DFT results

When HAlO2 (boehmite, orthorhombic, Cmc21) is measured, the highest zone-centre phonon is 3290 cm⁻¹ (powder, 300 K, FTIR). When HAlO2 (Pmn21) is calculated with PBE+D3(BJ) (remark: without LO-TO splitting), the highest Γ-point phonon frequency is 2339 1/cm.

When ordered FeSe<sub>0.5</sub>S<sub>0.5</sub> (No. 26) is calculated with MACE-MPA-0 (machine-learned potential) (remark: without LO-TO splitting), the highest Γ-point phonon frequency is 354 1/cm.

In the lab, InSb (F-43m) shows a highest zone-centre phonon of 184.8 cm⁻¹. We ran GGA-PBEsol on wurtzite indium antimonide (remark: without LO-TO splitting) and found that its highest Γ-point phonon frequency is 181 1/cm.

We ran PET-OMat-S (machine-learned potential) on the calcium mercury germanide Ca<sub>2</sub>Hg<sub>3</sub>Ge (No. 166) (remark: without LO-TO splitting) and found that its highest Γ-point phonon frequency is 161 1/cm.

Measurements on unstrained ZrO2 (tetragonal, P42/nmc) find a highest zone-centre phonon of 648 cm⁻¹ (powder, Raman spectroscopy). We ran GGA-PBEsol on ZrO<sub>2</sub> (zirconia) (No. 137) (+2.4% (001) biaxial strain) (remark: without LO-TO splitting) and found that its highest Γ-point phonon frequency is 626 1/cm.

When TaNbS8 (P422) is calculated with GGA-PBE (remark: without LO-TO splitting), the highest Γ-point phonon frequency is 368 1/cm.

When NbNiAl2 (Fm-3m) is calculated with r²SCAN (remark: without LO-TO splitting), the highest Γ-point phonon frequency is 329 1/cm.

When GaP (F-43m) is measured, the highest zone-centre phonon is 364.2 cm⁻¹ (far-infrared ellipsometry). When GaP (gallium phosphide) is calculated with GGA-PBEsol (remark: without LO-TO splitting), the highest Γ-point phonon frequency is 357 1/cm.

We ran GGA-PBEsol on ordered Cd<sub>0.5</sub>Zn<sub>0.5</sub>S<sub>0.5</sub>Se<sub>0.5</sub> (No. 156) (remark: without LO-TO splitting) and found that its highest Γ-point phonon frequency is 278 1/cm.

In experiments on SnS2 (P-3m1), the highest zone-centre phonon is 339 cm⁻¹ (single crystal, room-temperature far-infrared reflectivity). When 2H-tin disulfide (No. 164) is calculated with PBE+D3(BJ) (remark: without LO-TO splitting), the highest Γ-point phonon frequency is 333 1/cm.

When the gallium aluminum arsenide Ga<sub>2</sub>AlAs<sub>3</sub> (No. 44) (-0.8% (001) biaxial strain) is calculated with GFN1-xTB (tight binding) (remark: without LO-TO splitting), the highest Γ-point phonon frequency is 331 1/cm.

When Ga<sub>2</sub>Al<sub>2</sub>N<sub>3</sub>Sb (No. 6) is calculated with r²SCAN (remark: without LO-TO splitting), the highest Γ-point phonon frequency is 836 1/cm.

When unstrained LiC (Immm) is measured, the highest zone-centre phonon is 1872 cm⁻¹ (powder, Raman at room temperature). We ran PBE+D3(BJ) on the lithium carbide LiC (No. 71) (ε<sub>biax</sub> = +4.5% in the (001) plane, all other strains zero) (remark: without LO-TO splitting) and found that its highest Γ-point phonon frequency is 1837 1/cm.

We ran MACE-MPA-0 (machine-learned potential) on the indium copper oxide InCu<sub>3</sub>O<sub>2</sub> (No. 51) (remark: without LO-TO splitting) and found that its highest Γ-point phonon frequency is 576 1/cm.

When CuInF4 (R-3m) is calculated with SevenNet-0 (machine-learned potential) (remark: without LO-TO splitting), the highest Γ-point phonon frequency is 380 1/cm.

We ran PET-OMAD-S (machine-learned potential) on ordered Sn<sub>0.125</sub>Si<sub>0.875</sub> (No. 25) (remark: without LO-TO splitting) and found that its highest Γ-point phonon frequency is 491 1/cm.

As measured, Si0.5Ge0.5 (diamond-type random alloy, Fd-3m) has a highest zone-centre phonon of 490 cm⁻¹ (film, 300 K, Raman scattering). We ran GFN1-xTB (tight binding) on ordered Si<sub>0.5</sub>Ge<sub>0.5</sub> (No. 187) (under uniaxial strain of -2% in the [11-20] direction) (remark: without LO-TO splitting) and found that its highest Γ-point phonon frequency is 383 1/cm.

We ran MACE-MPA-0 (machine-learned potential) on the gold indium antimonide Au<sub>3</sub>In<sub>3</sub>Sb<sub>2</sub> (No. 25) (remark: without LO-TO splitting) and found that its highest Γ-point phonon frequency is 155 1/cm.

We ran PET-OMat-S (machine-learned potential) on ordered Ga<sub>0.5</sub>In<sub>0.5</sub>As<sub>0.5</sub>Sb<sub>0.5</sub> (No. 25) ([010] axis strained by +2%, remaining dimensions unchanged) (remark: without LO-TO splitting) and found that its highest Γ-point phonon frequency is 206 1/cm.

We ran r²SCAN on LiCa<sub>3</sub>MgB<sub>3</sub>N<sub>6</sub> (No. 166) (+1.2% (0001) biaxial strain) (remark: without LO-TO splitting) and found that its highest Γ-point phonon frequency is 1776 1/cm.

We ran EAM (force field) on the Pd-Ni compound PdNi<sub>3</sub> (No. 47) (remark: without LO-TO splitting) and found that its highest Γ-point phonon frequency is 283 1/cm.

We ran GGA-PBEsol on the barium lead oxide BaPbO<sub>2</sub> (No. 166) (remark: without LO-TO splitting) and found that its highest Γ-point phonon frequency is 496 1/cm.

When SiTi (No. 225) (-0.5% (001) biaxial strain) is calculated with r²SCAN (remark: without LO-TO splitting), the highest Γ-point phonon frequency is 408 1/cm.

We ran PET-MAD-S 1.6 (machine-learned potential) on the hafnium niobium germanide HfNbGe<sub>4</sub> (No. 22) (remark: without LO-TO splitting) and found that its highest Γ-point phonon frequency is 249 1/cm.